* monoclinic SnPb₄S₂Te₃ (C2/m), +0.5% (001) biaxial strain: PBEsol volume per atom 30.1 Å³ per atom
* tetragonal Al₂NiRh (P4/mmm): PBE volume per atom 12.9 Å³ per atom
* cubic MgLi₆Cl₈ (Fm-3m), -2.25% (110) biaxial strain: PET-OMAD-S (machine-learned potential) volume per atom 17.0 Å³ per atom
* Pd2CoNiGe2Si2 (Pm): PBEsol volume per atom 13.8 Å³ per atom
* hexagonal AlB₂P₃ (P-6m2): PBE+D3(BJ) volume per atom 15.4 Å³ per atom
* layered lithium niobite, +2% (0001) biaxial strain: PBEsol volume per atom 9.7 Å³ per atom [experimental value: unstrained LiNbO2 (P63/mmc): volume = 9.66 Å³/atom (diffraction)]
* orthorhombic Ti₃VSi₄ (Pmmm), -0.5% (001) biaxial strain: PBEsol volume per atom 13.7 Å³ per atom
* 27R-SiC (R3m), -1.5% uniaxial strain along [1-100]: PET-OMAD-S (machine-learned potential) volume per atom 10.2 Å³ per atom [experimental value: unstrained SiC (27-layer polytype, R3m): volume = 10.34 Å³/atom (diffraction)]
* fluorite-type Ga₂Pt (Fm-3m): PBE volume per atom 18.1 Å³ per atom [experimental value: volume = 17.21 Å³/atom (diffraction)]
* monoclinic Cu₅In₃O₄ (C2/m): PBEsol volume per atom 15.8 Å³ per atom
* monoclinic Sn₂Ge₃S₂Te₃ (Cm): PET-MAD-S 1.6 (machine-learned potential) volume per atom 27.3 Å³ per atom
* hexagonal Ni₉Pt₃Ta₄ (P-6m2): PBE volume per atom 13.4 Å³ per atom